We ran DFT (LDA) on Hg₆S₂Se₃Te (#156) (same cell size and shape as Cd₆S₂Se₃Te) and found that its G_H is 13.00 GPa, its E_Hill is 36.55 GPa, its elastic stiffness constant C11 is 82.61 GPa, its elastic stiffness constant C12 is 59.11 GPa, its elastic stiffness constant C13 is 50.77 GPa and its elastic stiffness constant C33 is 96.39 GPa. We ran DFT-PBE on Sc₂InN₃ (#71) and found that its G_H is 117.6 GPa, its E_Hill is 290.9 GPa, its ν_H is 0.237, its speed of sound (longitudinal, polycrystalline) is 7.758 km/s and its speed of sound (shear waves, polycrystal) is 4.556 km/s. When Ta3V3C2N (P3) is calculated with SevenNet-l3i5 (machine-learned potential), the G_H is 83.16 GPa, the E_Hill is 225.1 GPa, the elastic stiffness constant C11 is 369.9 GPa, the elastic stiffness constant C12 is 214.9 GPa, the elastic stiffness constant C13 is 199.1 GPa and the elastic stiffness constant C33 is 342.6 GPa. We ran DFT-PBEsol on Hg₃SeTe₂ (#44) (same cell size and shape as Cd₃SeTe₂) and found that its G_H is 13.86 GPa, its E_Hill is 37.97 GPa, its ν_H is 0.370, its speed of sound (longitudinal, polycrystalline) is 2.886 km/s, its speed of sound (shear waves, polycrystal) is 1.311 km/s and its θ_D from elastic constants is 138.4 K. We ran DFT-PBEsol on Lu₄Bi₃P (#221) (same cell size and shape as Lu₄Sb₃P) (remark: doubtful) and found that its G_H is 49.14 GPa, its E_Hill is 123.7 GPa, its elastic stiffness constant C11 is 215.7 GPa, its elastic stiffness constant C12 is 19.94 GPa, its elastic stiffness constant C44 is 29.78 GPa and its ν_H is 0.258. We ran MACE-MPA-0 (machine-learned potential) on Fe₃CoNi₈ (#10) and found that its G_H is 101.2 GPa and its E_Hill is 260.8 GPa. When PbSe (#225) (same cell size and shape as SnSe) is calculated with DFT (LDA), the G_H is 38.57 GPa, the E_Hill is 98.65 GPa, the elastic stiffness constant C11 is 194.0 GPa, the elastic stiffness constant C12 is 14.48 GPa, the elastic stiffness constant C44 is 20.12 GPa and the ν_H is 0.279. In the lab, unstrained PbSe (Fm-3m) shows a shear modulus of 25.3 GPa (300 K, ultrasonic pulse-echo), a Young's modulus of 64.8 GPa, a C12 of 19.3 GPa (300 K) and a Poisson's ratio of 0.291 (isotropic average of measured elastic constants). In the lab, unstrained PbSe (cubic, Fm-3m) shows a C11 of 117.8 GPa (single crystal, 298 K). In the lab, unstrained PbSe (rock salt, Fm-3m) shows a C44 of 16.42 GPa (195.8 K). When antiperovskite Sc₃InN (#221) is calculated with MACE-MPA-0 (machine-learned potential), the G_H is 79.37 GPa, the E_Hill is 188.6 GPa, the elastic stiffness constant C11 is 178.5 GPa, the elastic stiffness constant C12 is 61.73 GPa, the elastic stiffness constant C44 is 97.48 GPa and the ν_H is 0.188. When Pt₂PdNiSi₄ (#6) is calculated with MACE-MPA-0 (machine-learned potential), the G_H is 67.27 GPa and the E_Hill is 177.4 GPa. We ran PET-OMat-S (machine-learned potential) on Be3MgS2Se2 (R3m) and found that its G_H is 34.87 GPa, its E_Hill is 89.42 GPa, its elastic stiffness constant C11 is 123.7 GPa, its elastic stiffness constant C12 is 37.54 GPa, its elastic stiffness constant C13 is 33.04 GPa and its elastic stiffness constant C33 is 165.6 GPa. We ran DFT-PBE on zinc blende SnGe and found that its G_H is 29.18 GPa, its E_Hill is 71.79 GPa, its elastic stiffness constant C11 is 73.05 GPa, its elastic stiffness constant C12 is 29.98 GPa and its elastic stiffness constant C44 is 35.77 GPa. We ran PET-OMat-S (machine-learned potential) on MoAl (#65) and found that its G_H is 74.04 GPa, its E_Hill is 194.4 GPa, its ν_H is 0.313, its speed of sound (longitudinal, polycrystalline) is 6.391 km/s, its speed of sound (shear waves, polycrystal) is 3.333 km/s and its θ_D from elastic constants is 447.1 K. When IrZrP₂ (#129) is calculated with DFT-PBE, the G_H is 45.20 GPa, the E_Hill is 123.9 GPa and the ν_H is 0.370. When 2H-Si is calculated with SCC-DFTB (tight binding), the G_H is 61.85 GPa, the E_Hill is 153.3 GPa, the relative energy (diamond lattice taken as zero) is 9.93 meV/atom, the ν_H is 0.239 and the Vickers hardness H_V from an empirical formula is 9.339 GPa. In the lab, Si (Fd-3m) shows a shear modulus of 66.6 GPa (isotropic aggregate from single-crystal elastic data), a Poisson's ratio of 0.28 (298 K) and a microindentation hardness of 1150 kgf/mm², or 11.28 GPa. In the lab, Si (phase not stated) shows a Young's modulus of 166.3 GPa (297 K, constituent phase in melt-infiltrated SiC/SiC composite). When ZrNb₄CrN₆ (#156) is calculated with PET-OMat-S (machine-learned potential), the G_H is 95.07 GPa, the E_Hill is 254.3 GPa, the elastic stiffness constant C11 is 373.4 GPa, the elastic stiffness constant C12 is 206.9 GPa, the elastic stiffness constant C13 is 206.4 GPa and the elastic stiffness constant C33 is 360.8 GPa. When Ga₃Al₃As₅P (#156) is calculated with PET-OMat-S (machine-learned potential), the G_H is 40.53 GPa, the E_Hill is 100.7 GPa, the elastic stiffness constant C11 is 126.0 GPa, the elastic stiffness constant C12 is 38.64 GPa, the elastic stiffness constant C13 is 30.31 GPa and the elastic stiffness constant C33 is 135.3 GPa.